Simulation summary

crystal	space group	case	measured	method	result
Li3CrS4	P-43m, no. 215	-	-	PET-OMat-S (machine-learned potential)	bulk modulus K 12 GPa
RbCdScN2	P-4m2, no. 115	-	-	B3LYP	calculated electronic band gap 1.57 eV
GeP	-	sheet, +2.25% biaxial strain in its plane	-	HSE06	calculated Eg^dir 2.469 eV
VCrSe2	C2/m, no. 12	uniaxial strain ε = +2.4% along [010]	-	PBE	DOS near EF (about ±0.4 eV) 0.608 states/eV per atom; largest atomic spin magnetic moment 3.422 μB; strain energy per atom 2.580 meV/atom; uniaxial stress (+ tensile, − compressive) 2.129 GPa
zinc-blende BP	F-43m	-	volume = 11.68 Å³/atom (diffraction)	AM05	mean atomic volume 11.8 Å^3/atom
HfTi2TaO8	Pm, no. 6	at the lattice parameters of HfTi2VO8	-	PBEsol	calculated electronic band gap 0.00 eV
CSi5N8	F-43m, no. 216	-	-	PBEsol	VRH shear modulus G 219.0 GPa; Young's modulus E in the Hill approximation 533.2 GPa; c11 585.4 GPa; c12 178.9 GPa; c44 230.2 GPa
MoReS3Se	P3m1	-	-	rSCAN	DOS near EF (about ±0.2 eV) 0.377 states/eV per atom; spin polarization P close to the Fermi level 55.47 %; largest atomic spin magnetic moment 0.671 μB
CdZn2SeTe2	P3m1, no. 156	-	-	GW (G₀W₀@PBEsol)	calculated electronic band gap 0.79 eV
TaMoPt4Si6	Pm, no. 6	uniaxial strain ε = +1.6% along [001]	-	MACE-MPA-0 (machine-learned potential)	mean atomic volume 15.2 Å^3/atom
Pd6GeSi5	P4mm	-	-	PBEsol	ΔEf -0.56 eV atom⁻¹
HfZrTi2O8	Cmm2	-	-	PBE	lattice parameter a 6.738 Å; lattice parameter b 6.748 Å; lattice parameter c 6.228 Å; mass density 5.786 g/cm3; ⟨dNN⟩ 1.988 Å
Zn4GeSi3N8	P-4	-	-	HSE06@PBE	calculated Eg^dir 4.649 eV
Cu2NiSn	Amm2, no. 38	-1% biaxial strain parallel to (001)	-	PBEsol	DOS near EF (about ±0.2 eV) 0.438 states/eV per atom; strain energy per atom 1.866 meV/atom; mean in-plane stress (negative in compression) -2.173 GPa
CuIn	R-3m, no. 166	at the lattice parameters of AuIn	-	LDA+SOC	DOS near EF (about ±0.2 eV) 0.426 states/eV per atom
Mg3S2Se	P3m1, no. 156	-	-	PBEsol	mass density 2.524 g/cm3; ⟨dNN⟩ 2.465 Å; lattice parameter a 4.065 Å; lattice parameter c 19.86 Å; average distance from the Mg site to its 4 nearest neighbors 2.488 Å
Cu2CdTiS4	I-42m, no. 121	-1.5% biaxial strain parallel to (110)	-	PET-MAD-S 1.6 (machine-learned potential)	strain energy per atom 2.845 meV/atom; mean in-plane stress (negative in compression) -1.573 GPa
Nd2Ni3SiGe4	Ibam	-	-	PBE	lattice parameter a 9.814 Å; lattice parameter b 11.75 Å; lattice parameter c 5.920 Å
Rb2Te	P63/mmc, no. 194	-	Rb2Te (phase not stated): band gap = 3.3 eV	LDA	calculated electronic band gap 1.44 eV
HgZn5S6	P3m1, no. 156	-	-	vdW-DF-cx	electron effective mass m* 0.15 m_e
Zr3Ge3N8	Imm2, no. 44	uniaxial strain ε = +2% along [001]	-	PBE	lattice parameter a 5.987 Å; lattice parameter b 6.275 Å; lattice parameter c 9.407 Å; mass density 5.673 g/cm3; ⟨dNN⟩ 1.986 Å; shortest Zr–neighbor distance in the first coordination shell 2.055 Å
Li2Sb2O3Te3	R3, no. 146	-3% uniaxial deformation along [0001], cell otherwise fixed	-	PET-OMat-S (machine-learned potential)	strain energy per atom 4.303 meV/atom; uniaxial stress (+ tensile, − compressive) -1.950 GPa
SnW2S5Se	-	nanosheet	-	PBE	⟨dNN⟩ 2.456 Å; geometric thickness (center to center of the outermost atoms) 3.310 Å; lattice parameter a 3.301 Å; lattice parameter b 18.36 Å; average distance from the Sn site to its 6 nearest neighbors 2.718 Å
GaAl3O6	R3, no. 146	uniaxial strain ε = +2% along [0001]	GaAl3O6 (alloy, R-3c): band gap = 7.88 eV (film, XPS energy-loss onset)	PBEsol	calculated electronic band gap 4.64 eV
Sr2ZrRuO6	C2/m, no. 12	uniaxial strain ε = -1.5% along [100]	-	PBEsol	longest center-to-vertex distance in the Ru coordination polyhedron 1.975 Å; mean lateral strain ε_lat 0.475 %
α-cristobalite SiO2	P41212, no. 92	at 12 GPa	SiO2 (P42/mnm) at ambient pressure: optical gap = 8.75 eV (single crystal, 290 K, optical absorption threshold)	HSE06@PBE	calculated Eg^dir 7.907 eV
Ag2Cd	I4/mmm, no. 139	-	-	PBEsol	frequency of the lowest Γ-point optical mode (negative values denote imaginary frequencies) 126.5 cm-1
Ti2W3	Fmmm, no. 69	-1.5% biaxial strain parallel to (010)	-	PET-MAD-S 1.6 (machine-learned potential)	strain energy per atom 6.548 meV/atom; mean in-plane stress (negative in compression) -4.513 GPa
GeIn2S2Te2	-	nanosheet, at the lattice parameters of GeBi2S2Te2	-	rSCAN	DOS near EF (about ±0.2 eV) 0.242 states/eV per atom
CsReN2F2	C2/c, no. 15	-	-	LDA	calculated electronic band gap 1.08 eV
HfSiTe	P4/nmm, no. 129	uniaxial strain ε = +1.5% along [110]	unstrained HfSiTe (P4/nmm): volume = 21.84 Å³/atom (diffraction)	PBE+D3(BJ)	mean atomic volume 20.9 Å^3/atom
Si5Ge3	P-43m, no. 215	at 2 GPa	-	GFN1-xTB (tight binding)	mean atomic volume 22.3 Å^3/atom